First-principles data

Formula; Symmetry; Case; Method; Result; experiment
PtNiCuAl3; P3m1; +2.4% uniaxial strain along [1-100]; DFT-r2SCAN; "cell parameter a 4.248 Å; length of lattice vector c 5.144 Å; crystal density 8.392 g/cm^3; nearest-neighbor distance averaged over all atoms 2.513 Å; shortest center-to-vertex distance in the Pt coordination polyhedron 2.550 Å; longest Pt–X distance (X = first-shell neighbor) 2.614 Å"; -
mercury telluride; F-43m; -; DFT-PBEsol; "cell parameter a 6.510 Å; crystal density 7.901 g/cm^3; nearest-neighbor distance averaged over all atoms 2.819 Å; shortest center-to-vertex distance in the Hg coordination polyhedron 2.819 Å; longest Hg–X distance (X = first-shell neighbor) 2.819 Å"; a = 6.453 Å (zincblende, 300 K), density = 8120 kg/m³ (cubic)
Ga4B2As3Sb3; P3m1; +1% biaxial strain in the (0001) plane; DFT-r2SCAN; "cell parameter a 4.034 Å; length of lattice vector c 19.63 Å; crystal density 5.347 g/cm^3; nearest-neighbor distance averaged over all atoms 2.373 Å; shortest center-to-vertex distance in the As coordination polyhedron 2.063 Å; longest As–X distance (X = first-shell neighbor) 2.436 Å"; -
LaRu2Al2B; P4/mmm; -; DFT-r2SCAN; "cell parameter a 4.212 Å; length of lattice vector c 5.679 Å; crystal density 6.688 g/cm^3; nearest-neighbor distance averaged over all atoms 2.374 Å"; a = 4.21, c = 5.661 Å (295 K, diffraction)